Computed values

AgTlS [Pnma, #62] was studied in r2SCAN, where its average volume per atom equals 24 Å3/atom.
Within MACE-MPA-0 (machine-learned potential), Zn4ReGa [F-43m, #216] is found to have an average volume per atom of 14 Å3/atom.
Mo4S5Se3 [Pm] (+0.8% biaxial strain in the (001) plane) was studied in PET-MAD-S 1.6+D3(BJ) (machine-learned potential), where its average volume per atom equals 19 Å3/atom.
Within PET-OMat-S (machine-learned potential), CdNiO2 [R-3m, #166] is found to have an average volume per atom of 11 Å3/atom.
15R-carborundum was studied in Vashishta (force field), where its average volume per atom equals 10 Å3/atom. In experiments on SiC (P3m1), the volume is 10.35 Å³/atom (diffraction).
Within PBE, beta′-TaRu (uniaxial [100] strain of +2.4%) is found to have an average volume per atom of 16 Å3/atom. Experiment gives unstrained TaRu (P4/mmm) a volume of 15.96 Å³/atom (diffraction).
Within PBE, cubic barium titanium oxide [Pm-3m, #221] is found to have an average volume per atom of 13 Å3/atom. Measurements on it find a volume of 12.89 Å³/atom (diffraction).
spinel Y2CdSe4 was studied in PBEsol, where its average volume per atom equals 28 Å3/atom.
BiScO3 [I4/mcm] was studied in MACE-MPA-0 (machine-learned potential), where its average volume per atom equals 13 Å3/atom. In experiments on BiScO3 (C2), the volume is 13.73 Å³/atom (diffraction).
TaVN2 [P-6] (-0.75% uniaxial strain along [1-100]) was studied in SevenNet-0 (machine-learned potential), where its average volume per atom equals 11 Å3/atom.
Mg2SnCdS4 [P4/mmm, #123] was studied in PBEsol, where its average volume per atom equals 20 Å3/atom.
Within SevenNet-0 (machine-learned potential), AgSn3 [Pm-3m, #221] is found to have an average volume per atom of 25 Å3/atom.
Within PBEsol, Ta3MoS8 [Immm, #71] (P = 20 GPa) is found to have an average volume per atom of 17 Å3/atom.
ordered Ta0.6Nb0.4C [C2/m, #12] was studied in PET-OMat-S (machine-learned potential), where its average volume per atom equals 11 Å3/atom.
GeYSbSe4 [I-4m2, #119] was studied in LDA, where its average volume per atom equals 25 Å3/atom.
SnHgSTe [R3m, #160] was studied in PBE, where its average volume per atom equals 37 Å3/atom.
Within PBE, rocksalt chromium mononitride (remark: not the ground state) is found to have an average volume per atom of 9 Å3/atom. Experimentally, CrN (Fm-3m) has a volume of 8.92 Å³/atom (diffraction).
Within LDA, Ag2PbSnO4 [P-3m1] (at 4 GPa) is found to have an average volume per atom of 15 Å3/atom.
Within PET-OMat-S+D3(BJ) (machine-learned potential), TlGaSeTe [P-6m2, #187] is found to have an average volume per atom of 31 Å3/atom.
Within PET-MAD-S 1.6+D3(BJ) (machine-learned potential), Cd2Zn3SeTe4 [R3m, #160] (P = 1 GPa) is found to have an average volume per atom of 29 Å3/atom.
Within PET-OMat-S (machine-learned potential), YSc2Al2N5 [R3m, #160] is found to have an average volume per atom of 11 Å3/atom.
M'-yttrium orthotantalate [P2/c, #13] was studied in PBEsol, where its average volume per atom equals 12 Å3/atom. In the lab, YTaO4 (P2/c) shows a volume of 12.21 Å³/atom (diffraction).
Within PBEsol, InLi3O2 [Cmme, #67] is found to have an average volume per atom of 14 Å3/atom.
wurtzite GaN [P63mc] was studied in PBE, where its average volume per atom equals 12 Å3/atom. In experiments on it, the volume is 11.52 Å³/atom (diffraction).